Calculated properties

compound & symmetry & case & theory & remark & result & experimental value \\
\hline
TiZn2Al5 & C2/m & - & r2SCAN & - & theoretical band gap 0.0 eV & - \\
HfZrIn$_{6}$ & P4/nmm, No. 129 & - & PBEsol & - & volume 22 Å³/atom & - \\
PbH$_{3}$BrClF & Pnma, No. 62 & - & r²SCAN+rVV10 & - & hole mass (harmonic mean over directions) 2.514 m_e & - \\
Ti$_{6}$O & P$\bar{3}$1c, No. 163 & (0001) plane strained biaxially by +2%, remaining dimensions unchanged & r2SCAN & - & mean distance to the nearest neighbour 2.110 Å; shortest distance from O to its first shell of neighbours 2.110 Å; longest distance from O to its first shell of neighbours 2.110 Å & - \\
Ag2CrS2F & P-3m1 & spins up-up-down-down & PBEsol & - & largest spin moment on one atom 2.779 μB; energy relative to the parallel start 19.49 meV per Cr atom & - \\
AgIn$_{2}$BiSe$_{2}$ & I$\bar{4}$m2, No. 119 & - & PET-MAD-S 1.6 (machine-learned potential) & - & elastic constant C44 14.42 GPa; Poisson's ratio (Hill average) 0.365; longitudinal speed of sound in a polycrystal 3.092 km/s; transverse speed of sound in a polycrystal 1.426 km/s; elastic Debye temperature 151.9 K & - \\
AcAgSeO6 & P312 & - & rMS-RPBEl & - & volume 14 Å³/atom & - \\
NaBaCoH$_{6}$ & F$\bar{4}$3m, No. 216 & strained +3.38% in shear between [110] and [001] & PBEsol+DMFT & - & theoretical band gap 2.0 eV & - \\
Cd$_{2}$Pb$_{2}$Sb$_{3}$P & C2, No. 5 & with the lattice vectors of Cd$_{2}$Ge$_{2}$Sb$_{3}$P & HISS & - & theoretical band gap 0.0 eV & - \\
Sr$_{3}$MoO$_{6}$ & C2/m, No. 12 & 5 GPa & CAM-B3LYP & - & theoretical band gap 6.8 eV & - \\
AlPTe$_{2}$Se$_{2}$ & P1, No. 1 & - & r2SCAN & - & theoretical smallest direct gap 1.324 eV & - \\
Li$_{2}$O & P4$_{2}$/mnm, No. 136 & - & WC & - & theoretical smallest direct gap 3.562 eV & - \\
InGaMgO$_{4}$ & R3m, No. 160 & (0001) in-plane biaxial strain of -1.6% & LDA & - & mean electron effective mass 0.26 m_e & - \\
Pd2AgCu3 & Fddd & - & HSE06 & - & formation energy -0.1 eV/atom & - \\
Fe$_{6}$InSb & P4/mmm, No. 123 & (001) plane strained biaxially by +3.6%, remaining dimensions unchanged & r2SCAN & - & density of states within about 0.2 eV of the Fermi level 0.457 states/eV per atom; spin polarisation near the Fermi level -35.07 %; largest spin moment on one atom 2.929 μB; orbital moment of the most magnetic element 0.061 μB; energy relative to the unstrained cell 29.57 meV/atom; mean in-plane stress, positive in tension 8.486 GPa & - \\
Mo$_{3}$Co$_{2}$NiSi$_{3}$ & P3m1, No. 156 & +2% axial strain along [1$\bar{1}$00] at fixed cross-section & PBEsol & - & theoretical band gap 0.0 eV & - \\
Sb$_{4}$Te$_{3}$ & R$\bar{3}$m, No. 166 & - & r²SCAN+rVV10 & - & theoretical band gap 0.0 eV & - \\
NaCa4Ta3O12 & Im-3m & - & PBEsol & doubtful & hole mass (harmonic mean over directions) 2.788 m_e & - \\
RuGe$_{2}$ & Cmce, No. 64 & - & vdW-DF2 & doubtful: it includes the strain energy of another functional's geometry & formation energy 0.2 eV/atom & - \\
GeSi$_{6}$C & Amm2, No. 38 & under uniaxial strain of -0.75% in the [001] direction & PBEsol & - & density of states within about 0.2 eV of the Fermi level 0.132 states/eV per atom; energy relative to the unstrained cell 0.344 meV/atom; uniaxial stress, positive in tension -0.730 GPa & - \\
MnB$_{4}$ & Pnnm, No. 58 & under uniaxial strain of +0.75% in the [100] direction & r2SCAN & - & net magnetic moment 0.1 μB/atom & - \\
C$_{8}$H$_{2}$Cl$_{4}$O$_{4}$ & C2/m, No. 12 & 3 GPa & rVV10 & - & volume 12 Å³/atom & - \\
L12 Pt$_{3}$Ag & Pm$\bar{3}$m, No. 221 & under uniaxial strain of -0.5% in the [110] direction & PBEsol & - & volume 15 Å³/atom & unstrained Pt3Ag (Pm-3m): volume 14.83 Å³/atom (diffraction) \\
wurtzite-stannite Cu$_{2}$CdGeS$_{4}$ & - & (010) in-plane biaxial strain of -0.5% & HSE06 & - & volume 20 Å³/atom & unstrained Cu2CdGeS4 (Pmn21): volume 19.85 Å³/atom (diffraction) \\
TiPt$_{2}$S$_{5}$Se & P3m1, No. 156 & (0001) plane strained biaxially by +2%, remaining dimensions unchanged & HSE06+D3(BJ) & - & theoretical smallest direct gap 0.983 eV & - \\
Cd$_{4}$SSe$_{2}$Te & P$\bar{4}$m2, No. 115 & - & Stillinger-Weber (force field) & - & volume 28 Å³/atom & - \\
bismuthinite (Bi2S3) & Pnma & +1.5% biaxial strain in the (100) plane & rev-vdW-DF2 & - & hole mass (harmonic mean over directions) 1.501 m_e; energy relative to the unstrained cell 2.760 meV/atom; mean in-plane stress, positive in tension 1.208 GPa & - \\
Cu4SiGeTe6 & Cm & -1.6% biaxial strain in the (100) plane & HSE06 & - & volume 26 Å³/atom & - \\
Sr3Ta2TiO9 & P-3m1 & -2.4% uniaxial strain along [11-20] & LDA & - & volume 12 Å³/atom & - \\
SiBi$_{4}$Te$_{7}$ & P$\bar{3}$m1, No. 164 & 2 GPa & r²SCANh & - & theoretical band gap 0.9 eV & - \\
PbCdTe2 & P4/mmm & - & r2SCAN & doubtful & lattice constant c 13.65 Å & - \\
Mg2MnTeO6 & P1 & spins up-up-down & PBEsol & - & largest spin moment on one atom 4.352 μB; energy relative to the parallel start -24.21 meV per Mn atom & - \\